DFT results

Compound	Symmetry	Case	Functional	Remark	Result	measured
Cs2AgInCl6	Fm-3m	on the lattice of Cs2AgInBr6	DFT (PBEsol)	-	calculated E_g 1.09 eV	-
MoS2	-	two-dimensional crystal	MS2	-	conduction band minimum below the vacuum level 4.42 eV	-
Al2GaP2As	P3m1	under biaxial strain of +3% in the (10-10) plane	DFT (PBE)	-	electron effective mass 0.39 m_0	-
Au2V3S6Te	P-62m	fixed Ag2V3S6Te cell	DFT (LDA)	doubtful: the average over energy may be far from the value at the Fermi level itself, and can even change the other way	electronic DOS in a window of about ±0.4 eV centered on the Fermi energy 0.400 states/eV per atom	-
face-centered cubic Ir	-	-	DFT (LDA)	-	electronic DOS in a window of about ±0.2 eV centered on the Fermi energy 0.902 states/eV per atom; average v_F 7.995 10⁵ m/s	-
ordered CdS0.125Te0.875	Pmmm	-	DFT (PBEsol)	doubtful	electronic DOS in a window of about ±0.4 eV centered on the Fermi energy 0.329 states/eV per atom	-
PbSnO3	P4mm	-	DFT (r2SCAN)	-	density 9.049 g/cm³; average nearest-neighbor distance ⟨d_NN⟩ 2.139 Å; a 4.081 Å; average Sn-site bond length (5 nearest neighbors) 2.043 Å	PbSnO3 (phase not stated): density 8.1 g/cm³
ordered PbZr0.5Ti0.5O3	P4/mmm	Cmmm starting structure	DFT (LDA)	-	calculated E_g 2.16 eV	-
rocksalt AgF	Fm-3m	-	DFT (PBE)	-	electronic density of states at the Fermi level N(E_F) 0.176 states/eV per atom; average v_F 1.445 10⁵ m/s	-
Ti2GeO6	C222	uniaxial strain ∥ [100]: +2.4%, transverse dimensions constant	DFT (PBEsol)	-	calculated E_g 3.65 eV	-
HfCoNi2Si4	Pm	-	DFT (PBEsol)	-	a 5.251 Å; b-axis lattice constant 3.658 Å; c lattice constant 5.471 Å; density 7.549 g/cm³; average nearest-neighbor distance ⟨d_NN⟩ 2.319 Å; lattice parameter β (conventional cell) 102.0 °	-
ScAlN2	P3m1	-	DFT (PBE)	-	a 3.340 Å; c lattice constant 5.210 Å; density 3.298 g/cm³; average nearest-neighbor distance ⟨d_NN⟩ 1.953 Å; min. N–1NN distance 1.891 Å; largest N–ligand distance in the first coordination shell 2.167 Å	-
ZrSi	Pm-3m	-	PW91	-	volume 18.2 Å3/atom	ZrSi (Cmcm): volume 17.49 Å³/atom (diffraction)
Tl2Se	-	two-dimensional crystal	DFT (r2SCAN)	-	conduction band minimum below the vacuum level 2.94 eV	-
HfO2	P42/nmc	+1.5% shear strain between [001] and [100]	DFT (PBEsol)	-	average nearest-neighbor distance ⟨d_NN⟩ 2.056 Å; min. Hf–1NN distance 2.055 Å; largest Hf–ligand distance in the first coordination shell 2.059 Å	-
ErNb	P-6m2	-	PBEsol+U	-	magnetic moment per atom 1.51 μ_B/atom	-
GeSi2	C2/m	under biaxial strain of -4.5% in the (001) plane	r2SCAN+rVV10	-	calculated E_g 0.00 eV	-
Sr2FeI6	Fm-3m	-	DFT (LDA)	-	a 10.44 Å; density 5.792 g/cm³; average nearest-neighbor distance ⟨d_NN⟩ 2.795 Å	-
ordered Sn0.5Ge0.1Si0.4	Imm2	under biaxial strain of -1% in the (001) plane	DFT (LDA)	doubtful: the gap is so narrow that the bands may be inverted	electron effective mass 0.12 m_0	-
KGeAsBr2	P-6m2	pressure: 1.5 GPa	DFT (r2SCAN)	-	electronic DOS in a window of about ±0.2 eV centered on the Fermi energy 1.193 states/eV per atom	-
SiSSe	P3m1	-	PBE+D3(BJ)	-	a 3.372 Å; c lattice constant 5.880 Å; density 3.990 g/cm³; average nearest-neighbor distance ⟨d_NN⟩ 2.372 Å; min. Se–1NN distance 2.429 Å; largest Se–ligand distance in the first coordination shell 2.429 Å	SiSSe (phase not stated): density 2.63 g/cm³ (orthorhombic, shock-synthesised)
BiTaBr8	P2/m	-	PBE+D3(BJ)	doubtful	electron effective mass 0.58 m_0	-
Nb4AlTe8	F-43m	-	DFT (r2SCAN)	doubtful	electronic DOS in a window of about ±0.4 eV centered on the Fermi energy 0.509 states/eV per atom	-
B2 TiRu	-	under biaxial strain of -0.8% in the (110) plane	DFT (PBE)	-	electronic DOS in a window of about ±0.2 eV centered on the Fermi energy 0.273 states/eV per atom; average v_F 6.414 10⁵ m/s; E_strained − E_unstrained 2.255 meV per atom; half-trace of the in-plane stress tensor (compression negative) -3.093 GPa	-
KMnO2	I-42d	-	PET-OMat-S (machine-learned potential)	-	c44 23.72 GPa; Poisson's ratio ν_H in the Hill approximation 0.305; polycrystalline longitudinal sound velocity 4.749 km/s; isotropic aggregate V_S 2.517 km/s; elastic-constant Debye temperature T_D 333.0 K	-
ZrC	P6_3mc	-	DFT (PBEsol)	doubtful	electronic DOS in a window of about ±0.2 eV centered on the Fermi energy 0.055 states/eV per atom	-
KTaSe3	Pm-3m	-	CHGNet 0.3.0 (machine-learned potential)	-	volume 27.4 Å3/atom	-
YSc7N8	P2/m	(001) in-plane biaxial strain of -4.5%, no out-of-plane cell relaxation	revPBE	-	E_strained − E_unstrained 78.26 meV per atom; half-trace of the in-plane stress tensor (compression negative) -25.38 GPa	-
TiZr2Ge	R-3m	-	DFT (r2SCAN)	not the ground state	electronic DOS in a window of about ±0.4 eV centered on the Fermi energy 0.737 states/eV per atom; largest atomic spin magnetic moment 1.442 μ_B	-
MgZn2O3	Cm	under biaxial strain of +1.5% in the (001) plane	rigid-ion Morse (force field)	-	E_strained − E_unstrained 2.544 meV per atom; half-trace of the in-plane stress tensor (compression negative) 2.290 GPa	-
AgCuAs2S2	Pmn2_1	under biaxial strain of +0.5% in the (001) plane	DFT (PBE)	-	volume 22.0 Å3/atom	-
ordered Sb2Se1.5Te1.5	P-1	-	r2SCAN+D3(BJ)	-	formation energy per atom -0.19 eV per atom	-